Calculated properties

## Fe2SSe (space group No. 11)
GGA-PBE results
shortest distance from Fe to its first shell of neighbours: 2.260 Å
longest distance from Fe to its first shell of neighbours: 2.789 Å

## NaSr2OsS6 (space group No. 225)
GGA-PBEsol results
computed band gap: 0.0 eV

## CuPt-ordered GaAlAs2 (space group No. 160), uniaxial [0001] strain of +0.75%
GGA-PBE results
hole mass (harmonic mean over directions): 0.120 m_e
energy relative to the unstrained cell: 0.498 meV/atom
uniaxial stress, positive in tension: 0.906 GPa

## VNbN2 (space group No. 150)
GGA-PBEsol results
density: 6.987 g/cm³
mean distance to the nearest neighbour: 1.995 Å
lattice constant a: 5.046 Å
lattice constant c: 5.557 Å
mean distance from the V site to its first shell of neighbours: 2.055 Å

## MgCdS2 (space group No. 156)
HSE results
computed smallest direct gap: 3.223 eV

## WMoSeTe3 (space group No. 156), at 2 gigapascals
rev-vdW-DF2 results
volume: 23 Å³ per atom

## Ti3Ta3Al2C4 (space group No. 164)
GGA-PBEsol results
elastic constant C33: 331.6 GPa
elastic constant C44: 156.3 GPa

## Cd2SSe (space group No. 160), +0.5% biaxial strain parallel to (0001)
GGA-PBEsol results
hole mass (harmonic mean over directions): 0.191 m_e
energy relative to the unstrained cell: 0.248 meV/atom
mean in-plane stress, positive in tension: 0.458 GPa

## L10 FeNi, at 1.5 gigapascals
PET-OMat-S (machine-learned potential) results
volume: 11 Å³ per atom
measured: FeNi (P4/mmm) at ambient pressure: volume 11.49 Å³/atom (diffraction)

## BN, sheet, +0.8% biaxial strain in its plane
HSE results
computed smallest direct gap: 6.057 eV

## C, sheet, +3% uniaxial strain along a shortest lattice vector
r²SCAN results
remark: doubtful
work function: 4.4 eV

## hexagonal La2O3 (space group No. 164), -4.5% biaxial strain parallel to (11-20)
GGA-PBE results
volume: 16 Å³ per atom
measured: unstrained La2O3 (Ia-3): volume 18.62 Å³/atom (diffraction)

## PtPdSe2S2, sheet, -0.8% biaxial strain in its plane
HSE results
computed band gap: 2.1 eV

## NbRu (space group P-6m2), on the lattice of MoRu
r²SCAN results
computed band gap: 0.0 eV

## ReMoS3Se (space group No. 156)
r2SCAN+rVV10 results
remark: doubtful: it includes the strain energy of another functional's geometry
formation energy: -0.6 eV per atom

## Cu2SnHfO4 (space group No. 8)
revTPSS results
computed band gap: 0.0 eV